Compound, Symmetry, Case, experimental value, Method, Remark, E_f [eV/atom]
TiO2, P3121, -, "TiO2 (rutile, P42/mnm): formation enthalpy = -944 kJ/mol (298 K)", GGA-PBE, -, -3.02
TiTaO4, Pmn21, -, -, GGA-PBE, doubtful: it includes the strain energy of another functional's geometry, -2.88
Si3GeSn2, P3m1, -, -, PET-OMat-S (machine-learned potential), -, 0.13
ordered Ba0.5Sr0.5NbO3, P4/mmm, -, -, GGA-PBE, doubtful: it includes the strain energy of another functional's geometry, -2.79
ordered Al0.5In0.5P0.5As0.25Sb0.25, Pmm2, -, -, GGA-PBE, -, -0.29
InSbSeTe2, R3m, -, -, DFT-LDA, doubtful: it includes the strain energy of another functional's geometry, -0.24
MgHg4Te5, I-4m2, -, -, GGA-PBE, doubtful: it includes the strain energy of another functional's geometry, -0.33
ordered GeSe0.75S0.25, R3m, -, -, rVV10, -, -0.31
MnSe, Fm-3m, -, "MnSe (cubic, Fm-3m): formation enthalpy = -149 kJ/mol (298 K)", DFT-LDA, -, -0.03
FeBi2Se4, R-3m, "sheet, 1 layer", -, MACE-MPA-0 (machine-learned potential), doubtful: it includes the strain energy of another functional's geometry, -0.22
K3Na2Cl5, Immm, -, -, MACE-MPA-0+D3(BJ) (machine-learned potential), -, -2.10
ordered Hf0.5Ti0.5O2, P21, -, "HfTiO4 (orthorhombic alpha-PbO2 type, disordered, Pbcn): formation enthalpy = -2034 kJ/mol (powder, 298 K, oxide-melt solution calorimetry with tabulated oxide enthalpies)", GGA-PBE, -, -3.26
Sc2InGaN4, P21/m, -, -, PET-MAD-S 1.6 (machine-learned potential), -, -1.11
GeSn2N4, Pm, -, -, RPBE, doubtful: it includes the strain energy of another functional's geometry, 0.38
HfTaSSe3, Cm, "nanosheet, 1 ML", -, PBE+D3(BJ), -, -1.01
InAlN2, P3m1, -, -, GGA-PBE, -, -0.50
CrI2, Cmc21, -, formation enthalpy = -159 kJ/mol (orthorhombic), PBE+D3(BJ), -, -0.61
ordered Mg0.25Cd0.25Hg0.25Zn0.25S, P3, -, -, PET-MAD-S 1.6 (machine-learned potential), -, -0.92
Zr2CoNiIn, Cmmm, -, -, PET-OMat-S (machine-learned potential), -, -0.46
ordered Ge1.5SnSi0.5N4, Pm, -, -, PET-OMat-S+D3(BJ) (machine-learned potential), -, -0.18
ordered Cd0.75Zn0.25Se, P3m1, -, -, PET-MAD-S 1.6 (machine-learned potential), -, -0.77
ordered Ge0.5SiSn0.5C, Cm, -, -, GGA-PBEsol, doubtful: it includes the strain energy of another functional's geometry, 0.33
ordered In0.5Ga0.5As0.5Sb0.5, R3m, -, -, PET-MAD-S 1.6 (machine-learned potential), -, -0.32
PtNiGeSi, P21/m, -, -, PET-OMat-S (machine-learned potential), -, -0.47